LAK predicts that orthorhombic LuO8ScTa2 (space group Imm2, No. 44) has a directionally averaged hole effective mass (harmonic mean) of 2.215 mₑ.
PBEsol predicts that monoclinic H2KO3PS (space group Cm, No. 8) ((100)-plane biaxial strain: +3%) has a mean atomic volume of 14.6 Å^3/atom. When unstrained H2KO3PS (Cm) is measured, the volume is 14.40 Å³/atom (293 K, diffraction).
PBE gives VSn2NbTe8 (space group P2/m) (remark: doubtful: it includes the strain energy of another functional's geometry) a ΔHf of -0.15 eV atom⁻¹.
rigid-ion Morse (force field) predicts that orthorhombic BaO6SrZr2 (space group Fmm2, No. 42) (remark: doubtful: the cells may differ in a second way, such as a distortion that only some of them made, so their differences needn't come from the stated change) has a mean atomic volume of 14.5 Å^3/atom.
PBE gives MnPtTe2 (space group Imm2) (+2.4% biaxial strain in the (001) plane) a near-Fermi-level density of states (DOS, window half-width ≈ 0.2 eV) of 0.593 states/eV per atom, a spin polarization near the Fermi level of -13.02 % and a largest on-site spin moment of 3.879 μ_B.
r²SCAN+rVV10 gives trigonal As2HgO6 (space group P-31m, No. 162) a mean atomic volume of 11.4 Å^3/atom. As measured, it has a volume of 11.28 Å³/atom (293 K, diffraction).
HSE03 predicts that post-perovskite CaIrO3 has a computed band gap of 0.00 eV. When it is measured, the band gap is 0.34 eV (post-perovskite, resistivity).
GFN1-xTB (tight binding) gives diamond-cubic Ge a Vickers hardness (empirical model) of 5.034 GPa, a longitudinal sound speed in the polycrystalline material of 4.799 km s⁻¹, an aggregate shear-wave velocity VS of 2.596 km s⁻¹ and a θD from elastic constants of 297.5 K. Experimentally, it has a microindentation hardness of 800 kgf/mm² (single crystal), a longitudinal speed of sound of 5.4 km/s, a transverse speed of sound of 3.26 km/s and a Debye temperature of 370 K (diamond).
SevenNet-l3i5 (machine-learned potential) predicts that PbLa2TiO6 (space group R-3) has a lowest zone-centre optic mode frequency (negative when imaginary) of 62.60 1/cm.
EAM (force field) gives tetragonal FePdPt2 (space group P4/mmm, No. 123) (remark: not the ground state) a bulk modulus B of 260 GPa.
PBEsol predicts that trigonal CdO2Zn (space group P3m1, No. 156) ((0001)-plane biaxial strain: -0.75%) has an elastic strain energy of 0.776 meV atom⁻¹ and a mean in-plane stress σ∥ (positive = tensile) of -1.052 GPa.
GFN1-xTB (tight binding) gives monoclinic Ge3Si4Sn (space group Pm, No. 6) ((001)-plane biaxial strain: +1%) a mean atomic volume of 24.2 Å^3/atom.
r²SCAN predicts that hexagonal AlGa2N3 (space group P63mc, No. 186) has an average electron effective mass of 0.22 mₑ.
PBE gives tetragonal Co3Cu2Ni3 (space group P-4m2, No. 115) a magnetic moment of 0.87 μB per atom.
MACE-MPA-0 (machine-learned potential) gives zinc-blende GeSi ((001)-plane biaxial strain: -1%) a lowest zone-centre optic mode frequency (negative when imaginary) of 321.6 1/cm.
PBE predicts that a sheet of SnGeS4 (on the lattice of SnGeSe4) has an electron affinity (EA) of 5.86 eV.
GW (G₀W₀@LDA) predicts that trigonal BrIPb (space group P3m1, No. 156) has a computed direct band gap of 3.438 eV.
PBEsol predicts that monoclinic GaN2OP (space group Cm, No. 8) ((001)-plane biaxial strain: +3%) has an a of 5.503 angstrom, a b-axis lattice constant of 9.057 angstrom, a lattice parameter c of 4.994 angstrom, a mass density of 3.863 g/cm3, a mean nearest-neighbour (NN) spacing of 1.665 angstrom and a distance from phosphorus to the closest atom in its first coordination shell of 1.570 angstrom.
HSE06@PBE predicts that monoclinic AlGa6InP8 (space group Pm, No. 6) (+1.6% strain along the [010] axis, no transverse cell relaxation) has a computed band gap of 2.00 eV.
GFN1-xTB (tight binding) predicts that orthorhombic Al2AsGa2P3 (space group Amm2, No. 38) (uniaxial [010] strain of +1.2%) has a mean atomic volume of 22.2 Å^3/atom.
CHGNet 0.3.0 (machine-learned potential) predicts that tetragonal CuO (space group P42/mmc, No. 131) ((001)-plane biaxial strain: -1.5%) has a mean atomic volume of 10.9 Å^3/atom. When unstrained CuO (C2/c) is measured, the volume is 10.13 Å³/atom (diffraction).
PBE+D3 gives Nowotny–Juza LiNZn (+1.6% biaxial strain parallel to (110), zero out-of-plane strain) a computed direct band gap of 0.541 eV. Experimentally, unstrained LiNZn (F-43m) has a band gap of 1.98 eV (photoacoustic spectroscopy).
r²SCAN predicts that monoclinic AgAl (space group Pm, No. 6) ((001)-plane biaxial strain: +1.5%) has a longest Ag bond length in the first coordination shell of 2.979 angstrom and a strain perpendicular to the (001) plane of -1.451 %.
HSE06@PBE predicts that HfPtS2Se2 (space group P3m1) has a computed direct band gap of 1.861 eV.